Calculated properties

HSE06 predicts that 2H-AlAuO$_2$ in P6$_3$/mmc (remark: doubtful: it includes the strain energy of another functional's geometry) has an E$_f$ of -1.97 eV/atom.
LDA gives 1T-TiS2 in P-3m1 (remark: without LO-TO splitting) an ω$_{max}$(Γ) of 388 cm-1.
Experimentally, Na3Sb (P63/mmc) has a volume of 29.48 Å³/atom (diffraction). LDA gives hexagonal Na$_3$Sb a volume of 27.2 Å³ per atom.
r²SCAN predicts that VSiW in I4mm has a N(E) within ~0.2 eV of E$_F$ of 0.797 states/eV per atom and a mean Fermi speed of 3.963 10⁵ m/s.
r2SCAN+D3(BJ)-ATM+SOC gives Nb2Au in P-1 a N(E) within ~0.4 eV of E$_F$ of 0.849 states/eV per atom.
r²SCAN gives Ag$_2$PtZn in P4mm a room-temperature resistivity of 4.1 μΩ-cm.
HSE06 predicts that Cd$_2$HgS$_2$Te in Imm2 ((010) biaxial strain, ε$_∥$ = +3%, ε$_⊥$ = 0) has a computed lowest direct bandgap of 0.809 eV, a strain energy of 17.74 meV/atom and a ⟨σ$_∥$⟩ (tension positive) of 3.115 GPa.
PBEsol gives AlBN$_2$ in R3m (at a pressure of 3 GPa) (remark: without LO-TO splitting) an ω$_{max}$(Γ) of 1034 cm-1.